* rhombohedral PtNi (space group No. 166): GGA-PBEsol V/N 13.0 Å³ per atom
* trigonal BaZrS3 (barium zirconium sulfide) (space group No. 156): optB88-vdW V/N 25.9 Å³ per atom
* orthorhombic NbSiO4 (space group No. 65): GGA-PBE V/N 9.9 Å³ per atom
* low-temperature lithium arsenate: BLYP V/N 11.4 Å³ per atom
* Ge2N2O (space group Cmc21), +1% uniaxial strain along [010]: GGA-PBEsol V/N 14.1 Å³ per atom [experiment: unstrained Ge2N2O (Cmc21): volume = 13.68 Å³/atom (diffraction)]
* hexagonal WS2 (tungsten disulfide) (space group No. 194), -2% biaxial strain in the (0001) plane: GFN1-xTB (tight binding) V/N 16.5 Å³ per atom [experiment: unstrained WS2 (P63/mmc): volume = 17.68 Å³/atom (diffraction)]
* Pb2STe (space group Pmm2), +1.5% biaxial strain in the (100) plane: MACE-MPA-0 (machine-learned potential) V/N 33.2 Å³ per atom
* rhombohedral MnFe2PdNi12 (space group No. 166): r²SCAN V/N 11.2 Å³ per atom
* Si2GeO6 (space group C222), +0.75% biaxial strain in the (001) plane: GGA-PBEsol V/N 14.7 Å³ per atom
* 211 MAX phase Nb2AlC, +2% biaxial strain in the (11-20) plane: GGA-PBEsol V/N 14.7 Å³ per atom
* trigonal SnSi5 (space group No. 156): WC V/N 22.3 Å³ per atom
* orthorhombic Ta2WMoC4 (space group No. 38), +3% biaxial strain in the (010) plane: PET-OMat-S (machine-learned potential) V/N 11.5 Å³ per atom